DFT results

monoclinic YPuCl6 (C2) by r2SCAN+rVV10 => distance to the next valence band of its spin 0.04 eV, distance to the valence top of the other spin 2.32 eV
Mg3NiRh2Sn3 (P-62m) by r2SCAN => unscreened plasma energy of free electrons 4.41 eV, least unscreened plasma energy over polarisations 4.31 eV, lowest plasmon 15.62 eV, plasmonic quality −ε1/ε2 at 633 nm 0.55, sunlight absorbed by an opaque piece 38 %, daylight through a 10 nm film 36 %
Co2AsP (Pmn21) by r2SCAN => magnetisation 0.15 T, spin polarisation at Fermi level 47 %
monoclinic CuSnTeO6 (C2/c) by r2SCAN+U => Neel temperature 8.6 K, mean field temperature 16 K, Curie Weiss temperature -13 K, magnon bandwidth 9.3 meV, fastest magnon speed 7.5 km/s, slowest magnon speed 1.2 km/s
hexagonal HfRhIr (P6_3/mmc) by r2SCAN => volume 15.9 Å³/atom
monoclinic Rb2SiTeSeS (C2/m) by r2SCAN+rVV10 => energy above hull 12 meV/atom, cohesive energy 3.54 eV/atom, density 3.47 g/cm³, formation energy with spin-orbit coupling -1.080 eV/atom
monoclinic CeBePuN3 (P2_1/m) by r2SCAN => formation energy -1.41 eV/atom
monoclinic ordered Rb1.5K0.5AgAs (Pm) by r2SCAN+rVV10 shifted to the HSE06 gap => calculated onset above band gap 0.33 eV, onset of direct absorption at 10 per μm 2.41 eV, direct absorption at 589 nm 0.54 per μm, efficiency of an ideal solar cell 0.5 μm thick by direct absorption 18.7 %
rhombohedral BiSb3 (R-3m) by r2SCAN+rVV10 => calculated band gap 0.00 eV
K3Bi2CrSe6 (C2/m) by r2SCAN+rVV10 shifted to the HSE06 gap => calculated onset above band gap 0.18 eV, onset of direct absorption at 10 per μm 2.82 eV, direct absorption at 589 nm 1.8 per μm, efficiency of an ideal solar cell 0.5 μm thick by direct absorption 16.9 %
Cs2Pb2O3 (I213) by r2SCAN shifted to the HSE06 gap + spin-orbit coupling => direct absorption at 589 nm 1.7 per μm, efficiency of an ideal solar cell 0.5 μm thick by direct absorption 21.7 %
cubic LiScPtAl (F-43m) by r2SCAN => states at the Fermi level per eV per atom of its element (Sc 3d) 1.36, states at the Fermi level per eV per atom of its element (Pt 5d) 0.27, states at the Fermi level per eV per atom of its element (Al 3p) 0.91
ScSeO4 (Pc) by HSE06 => calculated band gap 4.85 eV
tetragonal TaVRu (P4/nmm) by r2SCAN => wavelength (dip in reflectance) 450 nm, reflectance (dip in reflectance) 58 %
tetragonal CaTiIr2Si (I-4m2) by r2SCAN => colour CIELAB (L*) 71, colour CIELAB (a*) -2, colour CIELAB (b*) -7, colour CIELAB (C*) 7
monoclinic Ac5Ru2O12 (C2/m) by r2SCAN shifted to the HSE06 gap => refractive index at 589 nm (along b) 0.88, refractive index at 589 nm (along c) 2.19, refractive index at 589 nm (perpendicular to the bc plane) 2.49
rhombohedral Cs6PbBr8 (R-3) by r2SCAN shifted to the HSE06 gap + spin-orbit coupling => onset of direct absorption at 1 per μm 4.09 eV, calculated onset above band gap 0.02 eV, onset of direct absorption at 10 per μm 4.09 eV, direct absorption at 589 nm 0.00 per μm, efficiency of an ideal solar cell 0.5 μm thick by direct absorption 0.0 %
GdYZn2As2O2 (P4mm) by r2SCAN => Neel temperature 3.6 K, mean field temperature 8.6 K, Curie Weiss temperature -8.1 K, magnon bandwidth 0.65 meV, fastest magnon speed 0.27 km/s
tetragonal Pb2MnReO6 (I4mm) by r2SCAN+U => mean spins with what they induce (Mn) 5.5 μB, mean spins with what they induce (Re) 0.50 μB
trigonal Sr3NiRu2O9 (P-3m1) by r2SCAN+U => volume 12.1 Å³/atom
tetragonal GdSF (gadolinium sulfofluoride) (P4/nmm) by r2SCAN shifted to the HSE06 gap => refractive index at 589 nm (across c) 2.55, refractive index at 589 nm (along c) 2.31
CsGdO2 (R-3m) by r2SCAN => mean Bader basin volume (Cs) 29.2 Å³, mean Bader basin volume (Gd) 15.3 Å³, mean Bader basin volume (O) 16.0 Å³
NiAs-type MgSe (P63/mmc) by r2SCAN => formation energy -1.45 eV/atom [measured: MgSe (Fm-3m): formation enthalpy -293 kJ/mol, or -1.52 eV/atom (powder, tabulated experimental enthalpy)]
monoclinic CoNiSb6 (C2/m) by r2SCAN => nearest neighbours (Co–Sb) 2.53 Å, nearest neighbours (Ni–Sb) 2.56 Å
cubic Cs2NaNdBr6 (Fm-3m) by r2SCAN+rVV10 shifted to the HSE06 gap => onset of direct absorption at 10 per μm 5.60 eV, direct absorption at 589 nm 0.00 per μm, efficiency of an ideal solar cell 0.5 μm thick by direct absorption 0.0 %
cubic LiLuCuAl (F-43m) by r2SCAN => electrons per atom (filled shells, Al 3p) 2.8, band centre from the Fermi level (filled shells, Al 3p) -2.14 eV
trigonal AgUI6 (P-31m) by r2SCAN+rVV10 => energy above hull 0.0 meV/atom, cohesive energy 3.01 eV/atom, density 5.75 g/cm³, formation energy with spin-orbit coupling -0.784 eV/atom
K2BaCe3O8 (R3m) by r2SCAN => electron density of states mass 25 m_e, effective density of conduction states at 300 K 3.1e+21 per cm³, distance to the next conduction band 0.01 eV, hole mass 5.0 m_e, hole density of states mass 12 m_e, effective density of valence states at 300 K 1e+21 per cm³
monoclinic Pd6Au3In (P2_1/m) by r2SCAN => formation energy -0.24 eV/atom
monoclinic AuGeBi (C2) by HSE06 => calculated band gap with spin-orbit coupling 0.00 eV
monoclinic K3Ca2UO6 (C2/m) by r2SCAN+U => volume 16.1 Å³/atom
tetragonal DyPt2Si2 (I4/mmm) by r2SCAN => interband ε2 (0.5 eV) 42, interband ε2 (0.75 eV) 41, interband ε2 (1 eV) 29, interband ε2 (1.25 eV) 22, interband ε2 (1.5 eV) 19, interband ε2 (2 eV) 12